Calculated properties

1. AgCa2Br5 (C2/c, monoclinic): HSE06 calculated band-gap energy 3.45 eV
2. KGaSnS4 (I-4), +1.5% biaxial strain in the (001) plane: r²SCAN strain component in the direction normal to (001) -1.589 %
3. LaAuO2 (R-3m, rhombohedral): revPBE0 calculated band-gap energy 4.66 eV
4. wurtzite InAs (P6_3mc, hexagonal), under uniaxial strain of +1.6% in the [0001] direction: PBEsol (remark: without LO-TO splitting) highest Γ-point phonon frequency 209 cm^-1 [experiment: InAs (P63mc): highest zone-centre phonon 217.2 cm⁻¹ (nanostructure, 78 K, Raman scattering)]
5. CuBi2CrO6 (C2/m, monoclinic): LDA+U (remark: doubtful) magnetic moment 0.10 Bohr magnetons per atom
6. CdPbGeO4 (Pmc2_1, orthorhombic), (100) biaxial strain, ε = +1.6%: PBEsol (remark: without LO-TO splitting) highest Γ-point phonon frequency 491 cm^-1
7. HfSn2S6 (P-31m, trigonal): HSE06+D3(BJ) (remark: without LO-TO splitting) highest Γ-point phonon frequency 346 cm^-1
8. Mn2CoSn3 (Cmmm): HSE06 enthalpy of formation -0.07 eV/atom
9. Y6C2NO3 (C2/m): r²SCAN volume 14.9 Å^3/atom
10. BaAlCuAs2 (I-4m2, tetragonal): r2SCAN+SOC enthalpy of formation -0.83 eV/atom
11. NbPdGe (P-62m, hexagonal): optB88-vdW enthalpy of formation -0.36 eV/atom
12. Rb2CrF5 (P4/mmm, tetragonal), (001) biaxial strain, ε = +1.5%: HSE03 frequency of the highest optical mode at Γ in the computed cell 606.8 cm^-1, maximum local spin moment 2.563 μ_B, E_strain 1.152 meV per atom, mean in-plane stress (negative in compression) 0.623 GPa
13. Ba2Sr2In3GaAl4 (I4mm, tetragonal): HSE06 volume 29.3 Å^3/atom
14. Ba3MoO6 (C2/m, monoclinic), (001) biaxial strain, ε = +0.75%: HSE06 calculated minimum vertical band gap 3.756 eV, E_strain 0.634 meV per atom, mean in-plane stress (negative in compression) 0.794 GPa
15. CsKIn2Pb2 (P4mm, tetragonal): HSE06 G_VRH 7.15 GPa, Young's modulus E in the Hill approximation 18.19 GPa, C11 31.88 GPa, C12 16.60 GPa, C13 7.13 GPa, C33 12.44 GPa
16. HfZr4WN6 (P3m1, trigonal): r2SCAN+SOC enthalpy of formation -1.54 eV/atom